Simulation summary

Al2Si2O5(OH)4 [No. 1] was studied in r²SCAN+rVV10 and r²SCAN, where its Frohlich constant for electrons equals 2.05, its conduction-band polaron binding energy equals 188 meV, its m*_pol (electron) equals 0.72 m_0 and its ⟨ħω_LO⟩ equals 89 meV.
Within r2SCAN, CuInW2O8 [No. 15] (calculated at 300 K) is found to have a cutoff frequency for 50% of the phonon heat transport in 100 nm grains of 63 cm^-1 and a cutoff frequency for 90% of the phonon heat transport in 100 nm grains of 316 cm^-1.
La3Ge3Cl2 [No. 12] was studied in HSE06 with spin–orbit coupling, where its undoped electrical conductivity over relaxation time along the best-conducting direction at 300 K equals 200 ×10¹⁸ per Ω m s, its undoped electrical conductivity over relaxation time along the best-conducting direction at 600 K equals 200 ×10¹⁸ per Ω m s, its undoped electrical conductivity over relaxation time along the best-conducting direction at 900 K equals 200 ×10¹⁸ per Ω m s, its undoped σ/τ along the second-best conducting axis at 300 K equals 49 ×10¹⁸ per Ω m s, its undoped σ/τ along the second-best conducting axis at 600 K equals 48 ×10¹⁸ per Ω m s and its undoped σ/τ along the second-best conducting axis at 900 K equals 48 ×10¹⁸ per Ω m s.
Within r²SCAN+rVV10, AuScTe2 [No. 113] is found to have an enthalpy of formation of -0.86 eV/atom.
Free carriers (electrons) in Ti(AsO4)F [No. 15] was studied in HSE06 with spin–orbit coupling, where its 600 K Seebeck coefficient when doped to 1e+18 carriers per cubic centimeter equals -772 μV K⁻¹, its 600 K Seebeck coefficient when doped to 1e+19 carriers per cubic centimeter equals -574 μV K⁻¹, its 600 K Seebeck coefficient when doped to 1e+20 carriers per cubic centimeter equals -376 μV K⁻¹ and its 600 K Seebeck coefficient when doped to 1e+21 carriers per cubic centimeter equals -186 μV K⁻¹.
P-type carriers in K2CuNbSe4 [No. 70] was studied in r²SCAN with spin–orbit coupling, where its 900 K Seebeck coefficient when doped to 1e+18 carriers per cubic centimeter equals 782 μV K⁻¹, its 900 K Seebeck coefficient when doped to 1e+19 carriers per cubic centimeter equals 584 μV K⁻¹, its 900 K Seebeck coefficient when doped to 1e+20 carriers per cubic centimeter equals 386 μV K⁻¹ and its 900 K Seebeck coefficient when doped to 1e+21 carriers per cubic centimeter equals 192 μV K⁻¹.
Within r2SCAN, SrS3 [No. 113] is found to have an average static dielectric constant of 13.3, an average polar optical phonon energy ħω_po of 23 meV and an average phonon energy of 24 meV.
Within r²SCAN with spin–orbit coupling, free carriers (electrons) in CaNbF7 [No. 11] (remark: The electrons are so heavy that they may hop rather than move in bands, which the calculation assumes) is found to have a peak τ-scaled power factor σS²/τ at 300 K of 6.7 ×10¹⁰ W/(m K² s), a peak τ-scaled power factor σS²/τ at 600 K of 5.4 ×10¹⁰ W/(m K² s) and a peak τ-scaled power factor σS²/τ at 900 K of 4.1 ×10¹⁰ W/(m K² s).
Within r2SCAN, In2O3 [Pbca] (at 300 K) is found to have a cutoff frequency for 50% of the phonon heat transport in 100 nm grains of 79 cm^-1 and a cutoff frequency for 90% of the phonon heat transport in 100 nm grains of 183 cm^-1.
Within r2SCAN, Sr2MgCrN4 [No. 59] is found to have a clamped-ion dielectric permittivity ε(∞) of 5.63, an ε_0 − ε_∞ of 8.96, an optical refractive index of 2.37, an optical birefringence of 0.162, a R (below E_g) of 0.166 and an α_el of 17.4 Å³ per formula unit.
Holes in CsHSeO4 [P21/c] was studied in HSE06 with spin–orbit coupling (remark: The holes are so heavy that they may hop rather than move in bands, which the calculation assumes), where its 600 K Seebeck coefficient when doped to 1e+18 carriers per cubic centimeter equals 826 μV K⁻¹, its 600 K Seebeck coefficient when doped to 1e+19 carriers per cubic centimeter equals 627 μV K⁻¹, its 600 K Seebeck coefficient when doped to 1e+20 carriers per cubic centimeter equals 429 μV K⁻¹ and its 600 K Seebeck coefficient when doped to 1e+21 carriers per cubic centimeter equals 230 μV K⁻¹.
Ca2TiO4 [No. 62] was studied in r2SCAN, where its maximum polar LO phonon wavenumber equals 824 cm^-1.
Experiment gives Sr2TiO4 (I4/mmm) a thermal conductivity of 2.9 W/(m K) (film, 200 nm, along c, 295 K, time-domain thermoreflectance). Sr2TiO4 [P21/c] (at 300 K) was studied in r2SCAN, where its lattice thermal conductivity equals 1.9 W/m-K, its isotopically pure κ_ph equals 1.9 W/m-K, its lattice thermal conductivity at a grain size of 100 nm equals 1.7 W/m-K, its lattice contribution to the thermal diffusivity equals 0.90 mm²/s, its isochoric heat capacity per unit volume equals 2.16 MJ/(m³ K) and its heat-capacity-weighted mean anharmonic linewidth relative to frequency (%) equals 3.6.
Sr2Sn [No. 62] was studied in r²SCAN with spin–orbit coupling (remark: The undoped crystal's own electrons and holes change the coefficient by 10 μV/K or more up to 10¹⁸ per cm³ at 600 K and up to 10¹⁹ at 900 K, and the second set's often at heavier doping and lower temperature too. Those values, of which some even have their sign reversed, hang on the gap, and on giving electrons and holes the same relaxation time. r2SCAN usually makes a gap too narrow. HSE06 gives these bands a gap of 0.57 eV), where its S_c (undoped, 300 K) equals -530 μV K⁻¹, its S_c (undoped, 600 K) equals -412 μV K⁻¹ and its S_c (undoped, 900 K) equals -373 μV K⁻¹.
Within HSE06 with spin–orbit coupling, p-type carriers in AgAlGe2O6 [No. 15] is found to have a 900 K Seebeck coefficient when doped to 1e+18 carriers per cubic centimeter of 759 μV K⁻¹, a 900 K Seebeck coefficient when doped to 1e+19 carriers per cubic centimeter of 561 μV K⁻¹, a 900 K Seebeck coefficient when doped to 1e+20 carriers per cubic centimeter of 362 μV K⁻¹ and a 900 K Seebeck coefficient when doped to 1e+21 carriers per cubic centimeter of 164 μV K⁻¹.
Within r²SCAN with spin–orbit coupling, p-type carriers in CdAl4As4Se [No. 160] is found to have a 900 K Seebeck coefficient when doped to 1e+18 carriers per cubic centimeter of 664 μV K⁻¹, a 900 K Seebeck coefficient when doped to 1e+19 carriers per cubic centimeter of 468 μV K⁻¹, a 900 K Seebeck coefficient when doped to 1e+20 carriers per cubic centimeter of 281 μV K⁻¹ and a 900 K Seebeck coefficient when doped to 1e+21 carriers per cubic centimeter of 136 μV K⁻¹.
KNpN2 [No. 12] (calculated at 600 K) was studied in r2SCAN, where its frequency at which the normalised accumulated lattice thermal conductivity reaches 50% equals 77 cm^-1 and its frequency at which the normalised accumulated lattice thermal conductivity reaches 90% equals 298 cm^-1.
Within HSE06 with spin–orbit coupling, electrons in PdSO3 [P21/m] is found to have a 900 K Seebeck coefficient when doped to 1e+18 carriers per cubic centimeter of -650 μV K⁻¹, a 900 K Seebeck coefficient when doped to 1e+19 carriers per cubic centimeter of -452 μV K⁻¹, a 900 K Seebeck coefficient when doped to 1e+20 carriers per cubic centimeter of -256 μV K⁻¹ and a 900 K Seebeck coefficient when doped to 1e+21 carriers per cubic centimeter of -95 μV K⁻¹.
Within r2SCAN, Sc2O2(SeO3) [P21/c] (at 600 K) is found to have a lattice thermal conductivity of 2.2 W/m-K, an isotopically pure κ_ph of 2.2 W/m-K, a lattice thermal conductivity at a grain size of 100 nm of 1.9 W/m-K, a lattice contribution to the thermal diffusivity of 0.76 mm²/s, an isochoric heat capacity per unit volume of 2.84 MJ/(m³ K) and a heat-capacity-weighted mean anharmonic linewidth relative to frequency (%) of 4.3.
Within r2SCAN, BaMn2Sn2 [No. 139] is found to have an rms displacement of Ba along c at 298 K of 0.107 Å, an rms displacement of Ba perpendicular to c at 298 K of 0.095 Å, an rms displacement of Mn along c at 298 K of 0.097 Å, an rms displacement of Mn perpendicular to c at 298 K of 0.119 Å, an rms displacement of Sn along c at 298 K of 0.101 Å and an rms displacement of Sn perpendicular to c at 298 K of 0.103 Å.
Within r2SCAN, Ba2TeO5 [No. 5] (remark: signs depend on the cell's orientation) is found to have an e14 coefficient of 0.03 C/m², an e16 coefficient of 0.27 C/m², an e21 coefficient of 0.54 C/m², an e22 coefficient of -0.06 C/m², an e23 coefficient of 0.46 C/m² and an e25 coefficient of 0.09 C/m².
SrCa8Bi6 [No. 148] was studied in r²SCAN+rVV10 (remark: without LO-TO splitting), where its highest Γ-point phonon frequency equals 204 cm^-1.
Sr2Ca3As4 [No. 14] (calculated at 300 K) was studied in r²SCAN+rVV10, where its median mean free path (MFP) of heat-conducting phonons equals 21 nm, its median group velocity of heat-carrying phonons equals 2.4 km/s and its median heat-carrier lifetime equals 7.8 ps.
Holes in Bi3ScS6 [R-3] was studied in HSE06 with spin–orbit coupling, where its 900 K Seebeck coefficient when doped to 1e+18 carriers per cubic centimeter equals 769 μV K⁻¹, its 900 K Seebeck coefficient when doped to 1e+19 carriers per cubic centimeter equals 571 μV K⁻¹, its 900 K Seebeck coefficient when doped to 1e+20 carriers per cubic centimeter equals 373 μV K⁻¹ and its 900 K Seebeck coefficient when doped to 1e+21 carriers per cubic centimeter equals 175 μV K⁻¹.
Within r2SCAN, L12 Pt3Zn is found to have a λ of 0.55, a relative contribution of the three lowest phonon branches to λ of 42 %, a SC transition temperature (Tc) of 1.4 K, an anisotropic T_c of 1.8 K, a McMillan T_c of 1.5 K and a Tc (Allen-Dynes) of 1.6 K.
Within r2SCAN, Zr3Ni4Bi4 [No. 121] is found to have a powder SHG coefficient of 216 pm/V, a maximum second-order NLO coefficient d for co-polarized fundamental and SH waves of 295 pm/V and a Miller's delta of 0.030 pm/V.
Within r2SCAN, Ag2HgSiSe2S2 [No. 5] is found to have a calculated smallest direct gap of 0.82 eV and a calculated SOC-corrected band gap of 0.62 eV.
Free carriers (electrons) in ordered GeTe0.75Se0.25 [No. 160] was studied in HSE06 with spin–orbit coupling, where its 300 K Seebeck coefficient when doped to 1e+18 carriers per cubic centimeter equals -402 μV K⁻¹, its 300 K Seebeck coefficient when doped to 1e+19 carriers per cubic centimeter equals -211 μV K⁻¹ and its 300 K Seebeck coefficient when doped to 1e+20 carriers per cubic centimeter equals -58 μV K⁻¹.
LiTiTe2 [No. 164] was studied in r2SCAN, where its mean atomic volume equals 23.9 Å³/atom.
Mg2Rh [No. 139] was studied in r2SCAN, where its mean coefficient of linear thermal expansion at 100 K equals 5.4 10⁻⁶/K, its mean coefficient of linear thermal expansion at 200 K equals 9.9 10⁻⁶/K, its mean coefficient of linear thermal expansion at 300 K equals 11.3 10⁻⁶/K, its mean coefficient of linear thermal expansion at 400 K equals 11.9 10⁻⁶/K, its mean coefficient of linear thermal expansion at 500 K equals 12.2 10⁻⁶/K and its mean coefficient of linear thermal expansion at 700 K equals 12.5 10⁻⁶/K.
KAgBr3 [No. 167] was studied in r²SCAN+rVV10, where its enthalpy of formation equals -1.00 eV/atom.
Within r²SCAN with spin–orbit coupling, free carriers (electrons) in NdTe2 [No. 129] (remark: The undoped crystal's own electrons and holes change the coefficient by 10 μV/K or more up to 10²⁰ per cm³ at 300 K, up to 10²¹ at 600 K and up to 10²¹ at 900 K, and the second set's often at heavier doping and lower temperature too. Those values, of which some even have their sign reversed, hang on the overlap, and on giving electrons and holes the same relaxation time. r2SCAN can close a real gap) is found to have a peak τ-scaled power factor σS²/τ at 300 K of 0.013 ×10¹⁰ W/(m K² s).